Computed values

orthorhombic Cd2InGaGe2N6 [Pna21, No. 33] by DD-r²SCANH with spin-orbit coupling → calculated bandgap energy 2.28 eV
tetragonal Sr3Ti2O7 (strontium titanium oxide) [P4/mmm, No. 123] by DFT-r2SCAN → calculated bandgap energy 2.15 eV; vs experiment: Sr3Ti2O7 (I4/mmm): band gap 3.22 eV (powder, photoelectrochemical photocurrent spectrum)